Crystal, Symmetry, Method, Remark, Result, observed
potassium silver phosphide (K2AgP), Cmcm, PBEsol, -, volume 27.4 A^3/atom, volume = 28.14 Å³/atom (diffraction)
zuktamrurite (FeP2), -, HSEsol, "doubtful: the k-points may have missed a band edge, or a crossing of bands", calculated bandgap energy 1.59 eV, band gap = 0.37 eV